Task: estimate the r2SCANh result for the manganese boride Mn3B4 (Immm).
Answer: enthalpy of formation -0.24 eV/atom
As measured, it has a formation enthalpy of -236.4 kJ/mol (orthorhombic, 298 K).

Task: estimate the PBE result for Ba3ThSe7 (Imm2).
Answer: atomic volume 32.3 Å³ per atom

Q: What does r2SCAN+rVV10, corrected for spin-orbit coupling give for sphalerite zinc telluride?
A: The computed band gap E_g is 1.56 eV.
Experiment gives it a band gap of 2.25 eV (zinc blende).

Q: What does revPBE give for BaYb2CuO5 (Pnma)?
A: The Yb spin moment is 0.70 μB and the Cu spin moment is 0.29 μB.

Q: What does r2SCAN+rVV10 give for fcc metallic silver?
A: The speed of sound for longitudinal waves is 3.84 km s⁻¹, the transverse acoustic velocity is 1.75 km s⁻¹ and the Debye temperature is 225 K.
In experiments on it, the longitudinal speed of sound is 3.65 km/s (polycrystal, 295 K), the transverse speed of sound is 1.61 km/s (isotropic) and the Debye temperature is 210 K (fcc, at T near the Debye temperature, x-ray diffraction).

Task: estimate the r2SCAN+rVV10 result for strontium tetraborate (SrB4O7) (Pmn2_1).
Answer: enthalpy of formation -2.88 eV/atom
When it is measured, the formation enthalpy is -3332.6 kJ/mol (orthorhombic, 298 K).

Q: What does G0W0@r2SCAN give for MgIn2S4 (Imma) (on the r2SCAN structure)?
A: The computed minimum direct band gap is 2.29 eV.

Q: What does BLYP give for caesium silver antimony chloride double perovskite (Fm-3m)?
A: The atomic volume is 34.2 Å³ per atom.
In experiments on it, the volume is 30.32 Å³/atom (213 K, diffraction).